In experiments on Cu (Fm-3m), the bulk modulus is 137.8 GPa. We ran SevenNet-l3i5 (machine-learned potential) on Cu (space group Fm-3m) and found that its incompressibility is 155 GPa.
We ran DFT (PBEsol) on Pb6Zn2S3Se5 (space group Pm) and found that its electron effective mass m* is 0.30 mₑ.
We ran HSE06@PBE on InAlO3 (space group R3c) (cell parameters taken from GaAlO3) and found that its calculated band-gap energy is 4.6 eV.
Measurements on unstrained CdTeMoO6 (tetragonal, P-421m) find a band gap of 3.59 eV. We ran rev-vdW-DF2 on CdTeMoO6 (space group P-421m) ((001) in-plane biaxial strain of -1.2%) and found that its calculated E_g (direct) is 3.105 eV.
When TaNbO5 (space group Pmc21) is calculated with DFT (PBE), the hole conductivity effective mass (directional harmonic mean) is 1.749 mₑ.
We ran revTPSS on Ba4Zr3TiO12 (space group P4/mmm) and found that its calculated E_g (direct) is 2.137 eV.
When CdZnSSe (space group P3m1) is calculated with PBE+D3(BJ), the atomic volume is 24 Å^3/atom.
When SrTe (Fm-3m) is measured, the smallest direct gap is 3.6 eV (optical spectroscopy). We ran hybrid DFT (HSE06) on rock-salt SrTe and found that its calculated E_g (direct) is 3.244 eV.
When Li2ClF (space group P4/mmm) (under uniaxial strain of -1.5% in the [100] direction) is calculated with PBE+D3(BJ), the strain energy is 0.823 meV/atom and the uniaxial stress (tension positive) is -1.419 GPa.
When RuNi (space group R-3m) is calculated with DFT (PBEsol), the density of states N(E) averaged over approximately E_F ± 0.2 eV is 1.300 states/eV per atom, the Fermi-surface average of v_F is 3.739 10⁵ m/s, the unscreened plasma energy averaged over polarisation directions is 7.565 eV, the Drude ħω_p (ab-plane component) is 7.970 eV, the unscreened plasma frequency along c is 6.682 eV and the product of resistivity and electron mean free path, averaged over directions is 4.614 10⁻¹⁶ Ω m².
We ran SCAN on LaPd2Ge2 (space group I4/mmm) and found that its density of states N(E) averaged over approximately E_F ± 0.2 eV is 0.523 states/eV per atom.
We ran DFT (PBE) on cubic Laves phase ZrMn2 (AFM, alternating (001) planes) and found that its D_calc is 7.607 g/cm3 and its mean NN distance is 2.607 angstrom.
When Zn2HfSnO6 (space group R3) (-2.4% biaxial strain in the (11-20) plane) is calculated with DFT (PBEsol), the calculated band-gap energy is 2.7 eV.
We ran DFT (PBEsol) on CuNi4GaSe8 (space group F-43m) (+1.5% biaxial strain in the (110) plane) and found that its calculated band-gap energy is 0.0 eV.
When In2SbP (space group P-4m2) (cell parameters taken from In2AsP) is calculated with PBE0, the calculated band-gap energy is 1.3 eV.
We ran SevenNet-l3i5+D3(BJ) (machine-learned potential) on Na3LiBrCl3 (space group Ima2) and found that its incompressibility is 20 GPa.